First-principles data

Formula; Space group; Case; Functional; Remark; Result; experiment
InSbSeTe2; -; two-dimensional crystal; PBEsol; doubtful: the gap is so narrow that the bands may be crossed or inverted; computed bandgap 0.11 eV; -
Nb2TiVS8; Cm; -; PBEsol; -; "electronic density of states near the Fermi level (within about 0.4 eV) 0.468 states/eV per atom; spin polarization near the Fermi level 14.88 %; highest spin moment of any atom 0.669 Bohr magnetons"; -
B2 NiMn; Pm-3m; -; MEAM (force field); without LO-TO splitting; top zone-centre optical mode 311 cm-1; -
GaN; -; (0001) in-plane biaxial strain of +3%; Tersoff (force field); -; V/N 11.9 Å³/atom; unstrained GaN (P63mc): volume 11.52 Å³/atom (diffraction)
MnVP2Br2; Pm; -; SevenNet-0 (machine-learned potential); without LO-TO splitting; top zone-centre optical mode 407 cm-1; -
M-type LuTaO4; C2/c; -; r2SCAN; -; "volumetric mass density 9.751 g/cc; mean nearest-neighbor separation 1.959 angstrom; cell length a 6.937 angstrom; lattice constant b 10.85 angstrom; cell parameter along the c axis 5.039 angstrom; conventional unit-cell parameter β 131.0 degrees"; LuTaO4 (phase not stated): density 9.75 g/cm³
CdHgZn2S4; P3m1; -; PBEsol; doubtful; "⟨ε_∞⟩ 7.333; zero-frequency electronic refractive index (directional average) 2.708"; -
A15 Nb3Ga; -; -; PBE; -; electronic density of states near the Fermi level (within about 0.2 eV) 1.533 states/eV per atom; -